Computed values

We ran BEEF-vdW on Rb₃NbTe₄ in No. 217 (remark: without LO-TO splitting) and found that its maximum zone-center phonon frequency (no LO-TO splitting) is 237 cm-1.
We ran DFT (PBEsol) on Y₂WCo₂ in No. 71 and found that its density of electronic states g(E) within roughly 0.2 eV on either side of the Fermi level is 0.873 states/eV per atom.
When Bi₂GeN₂O₂ in No. 164 is calculated with evGW0@r2SCAN, the onset of the high-absorption region (α ≥ 10/μm) is 2.867 eV, the reflectance R at λ = 589 nm is 25.30 %, the optical constant n at 589 nm is 3.021, the optical extinction coefficient at a wavelength of 589 nm is 0.093, the optical constant n at 193 nm is 1.963 and the optical extinction coefficient at a wavelength of 193 nm is 1.852.
When Pb₂SnSiAs₄ in No. 82 is calculated with MS0, the volume is 27.8 Å^3/atom.
We ran DFT (PBEsol) on Pd₂AuAgSn₄ in No. 164 (constrained to the Pd₂AuCuSn₄ lattice) and found that its density of electronic states g(E) within roughly 0.2 eV on either side of the Fermi level is 0.378 states/eV per atom.
In the lab, TiSb (P63/mmc) shows a formation enthalpy of -127 kJ/mol (give or take 0.025, at 298 K, by direct synthesis calorimetry). When TiSb in P213 is calculated with optB88-vdW (remark: doubtful: it includes the strain energy of another functional's geometry), the formation energy from the elements is -0.34 eV per atom.
As measured, CH8AsN3O4 (P21/c) at ambient pressure has a volume of 9.58 Å³/atom (295 K, diffraction). When CH₈AsN₃O₄ in No. 14 (8 GPa) is calculated with rVV10, the volume is 7.5 Å^3/atom.
When Ga₃AlPBi₃ in No. 25 is calculated with TASK, the density of electronic states g(E) within roughly 0.2 eV on either side of the Fermi level is 0.014 states/eV per atom.
When CuMoSe₄ in No. 1 (ordered P1 structure with 67% unlike-atom pairs) is calculated with HSE06 hybrid DFT (remark: doubtful: it includes the strain energy of another functional's geometry), the formation energy from the elements is -0.11 eV per atom.
We ran r2SCAN meta-GGA on TaTi₂ in No. 194 and found that its volume is 17.2 Å^3/atom.
We ran HSE06 hybrid DFT on RbV₂S₂O in No. 123 (constrained to the CsV₂S₂O lattice) and found that its calculated energy band gap is 0.00 eV.
Experimentally, Ba2BiSbO6 (C2/m) has a volume of 15.54 Å³/atom (diffraction). When monoclinic Ba₂BiSbO₆ is calculated with LAK, the volume is 16.1 Å^3/atom.